At the HSE level, β-MoSi2 (-3% [0001] uniaxial strain) shows a cell volume per atom of 13 Å³ per atom. When unstrained MoSi2 (I4/mmm) is measured, the volume is 13.42 Å³/atom (diffraction).
At the HISS level, Ti3GaN2 [P63/mmc] (at 2.5 GPa) shows a cell volume per atom of 11 Å³ per atom.
At the GGA-PBEsol level, ordered Mg0.25Cd0.75S0.75Se0.25 [Pmmm] shows a cell volume per atom of 20 Å³ per atom.
According to vdW-DF3-opt1, BiHfZr2N4 [P2/m] has a cell volume per atom of 13 Å³ per atom.
According to rev-vdW-DF2, CS2 [P63/mmc] has a cell volume per atom of 14 Å³ per atom.
At the GGA-PBEsol level, Ru3Ni3Ge2Si2 [Cm] (+0.5% biaxial strain in the (010) plane) shows a cell volume per atom of 14 Å³ per atom.
At the DFT-LDA level, Ta2Fe3Ni [R-3m] (parallel (FM) spin order) shows a cell volume per atom of 12 Å³ per atom.
At the GGA-PBEsol level, Cr4C3O [Cmmm] shows a cell volume per atom of 8 Å³ per atom.
At the r²SCAN level, TiS [P-6m2] (at 4 GPa) shows a cell volume per atom of 14 Å³ per atom. In the lab, TiS (R-3m) at ambient pressure shows a volume of 14.86 Å³/atom (diffraction).
According to DFT-LDA, MgCN2 [I-42d] has a cell volume per atom of 13 Å³ per atom.
At the r²SCAN level, MoSi4C5 [R3m] (+0.5% (0001) biaxial strain) shows a cell volume per atom of 11 Å³ per atom.
At the HSE level, Be2ZnCd2SSe4 [Cm] (P1 order with 50% unlike pairs) shows a cell volume per atom of 22 Å³ per atom.
At the HSE level, ReIr8 [I4/mmm] shows a cell volume per atom of 14 Å³ per atom.
At the PET-OMat-S (machine-learned potential) level, Rh5Ni2 [I4/mmm] shows a cell volume per atom of 13 Å³ per atom.
According to r²SCAN, ordered Ba0.25Sr0.75PtTe [C2/m] (-0.5% [010] uniaxial strain) has a cell volume per atom of 27 Å³ per atom.
At the rVV10 level, ZrTiVTe6 [Cm] (remark: not the ground state) shows a cell volume per atom of 29 Å³ per atom.
At the SevenNet-l3i5 (machine-learned potential) level, Co2As [I4/mmm] shows a cell volume per atom of 13 Å³ per atom. In experiments on Co2As (P-62m), the volume is 12.40 Å³/atom (diffraction).
At the MACE-MPA-0 (machine-learned potential) level, Y4SnSbS2 [P2/m] (-2.4% (010) biaxial strain) shows a cell volume per atom of 25 Å³ per atom.
According to r²SCAN, ordered Mg0.25Zn0.25Hg0.5Se0.25Te0.75 [Pmm2] has a cell volume per atom of 31 Å³ per atom.
According to LAK, NaBaZnBi [F-43m] has a cell volume per atom of 35 Å³ per atom.
At the r²SCAN level, Ba2Sr4TiO8 [I4/mmm] shows a cell volume per atom of 18 Å³ per atom.
At the SevenNet-l3i5+D3(BJ) (machine-learned potential) level, Br [P21/c] (remark: doubtful: it relaxed to a cell whose proportions differ from the given one's by over 8%) shows a cell volume per atom of 31 Å³ per atom. Experimentally, Br (Cmce) has a volume of 32.99 Å³/atom (170 K, diffraction).
At the r²SCAN level, BeZn3Se4 [P-43m] (-3% uniaxial strain along [001]) shows a cell volume per atom of 21 Å³ per atom.
According to MACE-MPA-0+D3(BJ) (machine-learned potential), Ba4Sr3MgGe4 [Pm] (+0.75% biaxial strain in the (001) plane) has a cell volume per atom of 33 Å³ per atom.